Calculated properties

1. Al2PAs in P-4m2: r2SCAN meta-GGA hole eff. mass (directional harmonic avg.) 0.312 m₀
2. cubic barium zirconate: SevenNet-0+D3(BJ) (machine-learned potential) atomic volume 15.2 Å3/atom; vs experiment: volume 14.73 Å³/atom (diffraction)
3. lithium metathioborate in I-42d: DFT (PBE) shear modulus (VRH average) 38.74 GPa, E_VRH 98.40 GPa, C11 133.9 GPa, C12 32.50 GPa, C13 57.50 GPa, C33 84.23 GPa
4. GaAl2N3 in R3: DFT (PBE) unit cell dimension a 5.467 angstrom, c lattice constant 15.31 angstrom, ρ 4.167 g/cc, average nearest-neighbor distance ⟨dNN⟩ 1.912 angstrom, avg. distance from Ga to its 4 NNs 1.962 angstrom
5. Hf2CN in P-1, Ti substituting for Hf (next to 2 C and 4 N), 1 in 16: DFT (PBEsol) D(E) averaged from about 0.4 eV below to about 0.4 eV above EF 0.237 states/eV per atom
6. CaH4CdO4, neutral H vacancy (VH) (site 1 of 2) in a sheet, supercell of 20 atoms: HSE06@PBE (remark: doubtful) computed maximum gap around the Fermi energy 2.339 eV
7. PbAs2O6 in P-31m: LAK atomic volume 13.0 Å3/atom
8. Hf3WAl2C2 in P3m1, Si substituting for C (next to 3 Hf and 3 W), 1 in 8: DFT (PBE) D(E) averaged from about 0.4 eV below to about 0.4 eV above EF 0.332 states/eV per atom
9. orthorhombic dimolybdenum carbide, (010) facet, thickness t = 9.1 Å: PET-MAD-S 1.6 (machine-learned potential) specific surface energy 3.10 J/m2
10. cuprite (cuprous oxide), Cl at the O position (ClO), substitution level 1/8: DFT (PBE) unit cell dimension a 4.430 angstrom, relative change in mean atomic volume 7.445 %
11. filled skutterudite LaOs4P12 in Im-3, Te at the P position (TeP), substitution level 1/24: DFT (PBE) (remark: doubtful: it includes the strain energy of another functional's geometry) ΔE_sub 1.23 eV
12. LiYNCl in R3m: DFT (PBE) unit cell dimension a 3.555 angstrom, c lattice constant 18.30 angstrom
13. dicobalt boride in I4/mcm, (101) facet, thickness t = 7.9 Å: DFT (PBEsol) vacuum work function 4.83 eV
14. ordered Mg0.5Zn0.5O in Ama2, (100) facet, thickness t = 8.2 Å: DFT (PBE) specific surface energy 1.28 J/m2
15. Y2Sc3In3N8 in Pmm2: DFT (PBE) unit cell dimension a 3.314 angstrom, cell length b 4.732 angstrom, c lattice constant 13.18 angstrom, ρ 6.182 g/cc, average nearest-neighbor distance ⟨dNN⟩ 2.305 angstrom, avg. distance from In to its 6 NNs 2.364 angstrom
16. Cu3PdN in Pm-3m: DFT (PBE) atomic volume 11.8 Å3/atom
17. ordered Sc0.75Al0.25N in R-3m: HSE06 hybrid DFT computed maximum gap around the Fermi energy 1.249 eV, computed highest occupied to lowest unoccupied eigenvalue gap 1.249 eV
18. PdTiMoSe6 in Cm, 2D slab, 1-layer slab: r²SCAN+rVV10 (remark: doubtful) D(E) averaged from about 0.2 eV below to about 0.2 eV above EF 0.174 states/eV per atom
19. TiCoNiSi6 in Cm, Ag at the Ni position (AgNi), substitution level 1/4: DFT-LDA unit cell dimension a 5.102 angstrom, cell length b 5.103 angstrom, c lattice constant 9.925 angstrom, avg. dopant–NN distance (8 neighbors) 2.484 angstrom, relative change in mean atomic volume 2.113 %
20. gallium telluride in R3m, 2D slab, 3-layer: PBE+D3(BJ) (remark: doubtful) EA 4.11 eV
21. Sb2SSeTe in P2_1/m, (010) facet, thickness t = 8.1 Å: HSEsol valence band maximum below the vacuum level 5.51 eV
22. InGa2P3 in Imm2, (100) facet, thickness t = 7.9 Å: HSE06@PBE computed energy band gap 1.97 eV
23. cristobalite silica in P4_12_12, (001) facet, thickness t = 10.3 Å: DFT-LDA EA 4.49 eV; vs experiment: SiO2 (phase not stated): electron affinity 0.9 eV
24. TiTaSi4 in C2, Zr at the Ti position (ZrTi), substitution level 1/5: r²SCAN+SOC (remark: doubtful: it includes the strain energy of another functional's geometry) ΔE_sub -0.01 eV
25. NiFe in P-6m2, (11-20) facet, thickness t = 4.9 Å: DFT (PBEsol) vacuum work function 4.37 eV
26. sodium orthovanadate in I-42m, (100) facet, thickness t = 5.0 Å: DFT (PBEsol) specific surface energy 0.69 J/m2
27. InGaPAs in R3m, (11-20) facet, thickness t = 8.3 Å: PBE+D3 (remark: doubtful: it includes the strain energy of another functional's geometry) specific surface energy 0.73 J/m2
28. strontium hexaboride in Pm-3m, (110) facet, thickness t = 11.9 Å: SCAN (remark: doubtful: it includes the strain energy of another functional's geometry) specific surface energy 3.09 J/m2
29. Pb2LaNbS3O3 in Pmm2: MS2 (remark: doubtful: it includes the strain energy of another functional's geometry) excess enthalpy over a mechanical mixture of Pmm2 Pb2LaNbO6 and Pmm2 Pb2LaNbS6 -35.61 meV atom⁻¹
30. Zn3Si2GeN6 in P31m: PET-MAD-S 1.6+D3(BJ) (machine-learned potential) bulk modulus 181 GPa
31. ordered W0.5Mo0.5 in Pmm2, Zr at the W position (ZrW) (site 3 of 4), substitution level 1/16: rev-vdW-DF2 D(E) averaged from about 0.4 eV below to about 0.4 eV above EF 0.510 states/eV per atom
32. ilmenite silver bismuthate: r2SCAN meta-GGA (remark: doubtful) D(E) averaged from about 0.4 eV below to about 0.4 eV above EF 0.201 states/eV per atom